{"formula": "calcite-type AlBO3", "xc": "r²SCAN+D4", "E_form [eV per atom]": -3.00}
{"formula": "Zr2RuPd", "sg": "#225", "xc": "DFT-PBE", "mass density [g/cc]": 8.92, "energy above the convex hull of competing phases [meV/atom]": 65, "cohesive energy [eV per atom]": 6.31, "density of states at the Fermi energy [per eV per atom]": 0.90}
{"formula": "LiCuO2", "sg": "C2/m", "xc": "r²SCAN+rVV10", "bulk elastic modulus [GPa]": 97}
{"formula": "CaSnN2", "sg": "#166", "xc": "DFT-r2SCAN", "mass density [g/cc]": 5.94, "energy above the convex hull of competing phases [meV/atom]": -85, "cohesive energy [eV per atom]": 4.33}
{"formula": "Cu2GeSe3", "sg": "#143", "xc": "DFT-PBE", "magnetization M [μB per atom]": 0.00}
{"formula": "Ba2NiWO6", "sg": "#225", "measured": "band gap = 3.2 eV (powder, UV-visible diffuse reflectance)", "xc": "DFT-r2SCAN", "calculated smallest direct band-gap energy Eg,dir [eV]": 3.06}
{"formula": "SrRu2P2", "sg": "I4/mmm", "xc": "DFT-PBEsol", "mass density [g/cc]": 6.58, "density of states at the Fermi energy [per eV per atom]": 0.31}
{"formula": "Bi2CdO6", "sg": "#162", "measured": "Bi2CdO6 (P321): volume = 13.93 Å³/atom (diffraction)", "xc": "r²SCAN+rVV10", "volume [Å3/atom]": 14.6}
{"formula": "Cu2BeSiTe4", "sg": "#121", "xc": "r²SCAN+rVV10", "mass density [g/cc]": 5.66, "energy above the convex hull of competing phases [meV/atom]": 31, "cohesive energy [eV per atom]": 3.54}
{"formula": "(111) WMoB surface", "sg": "#63", "xc": "DFT-r2SCAN", "surface energy σ [J m⁻²]": 3.01}
{"formula": "Ag2HfSe3", "sg": "C2/m", "xc": "r²SCAN+rVV10", "magnetization M [μB per atom]": 0.00}
{"formula": "ScCoB2", "sg": "Pnma", "xc": "DFT-PBE", "volume [Å3/atom]": 10.1}
{"formula": "TlGeI3", "sg": "R3c", "xc": "DFT-HSE06", "calculated smallest direct band-gap energy Eg,dir [eV]": 1.99}
{"formula": "Mn2Rh4AlSi", "sg": "I41/amd", "xc": "DFT-r2SCAN", "volume [Å3/atom]": 13.3}
{"formula": "TiCr2", "sg": "Fd-3m", "measured": "TiCr2 (C14, P63/mmc): bulk modulus = 159 GPa", "xc": "DFT-r2SCAN", "bulk elastic modulus [GPa]": 213}
{"formula": "BaBiO2I", "sg": "#63", "xc": "G0W0 from r²SCAN", "calculated Eg,dir − Eg (G0W0, no excitonic effects) [eV]": 0.26}
{"formula": "TiNb2Br7", "sg": "#139", "xc": "r²SCAN+D4", "volume [Å3/atom]": 28.3}
{"formula": "GaI", "sg": "#63", "xc": "rev-vdW-DF2", "volume [Å3/atom]": 32.2}
{"formula": "Ca2NiIrI", "sg": "#187", "xc": "DFT-r2SCAN", "E_form [eV per atom]": -0.83}
{"formula": "MgTeO3", "sg": "#182", "xc": "DFT-HSE06", "calculated smallest direct band-gap energy Eg,dir [eV]": 4.81}
{"formula": "ThVB4", "sg": "#65", "xc": "r²SCAN+rVV10", "volume [Å3/atom]": 11.0}
{"formula": "tetragonal TlInSe2", "sg": "I4/mcm", "measured": "density = 7.18 g/cm³ (tetragonal, single crystal, 293 K)", "xc": "rev-vdW-DF2", "mass density [g/cc]": 7.02, "energy above the convex hull of competing phases [meV/atom]": -41}
{"formula": "ZrNBr", "sg": "#59", "measured": "volume = 21.37 Å³/atom (diffraction)", "xc": "r²SCAN+D4", "volume [Å3/atom]": 21.8}
{"formula": "cubic PbTiO3", "sg": "#221", "measured": "PbTiO3 (P4mm): volume = 12.67 Å³/atom (158 K, diffraction)", "xc": "r²SCANh", "volume [Å3/atom]": 12.1}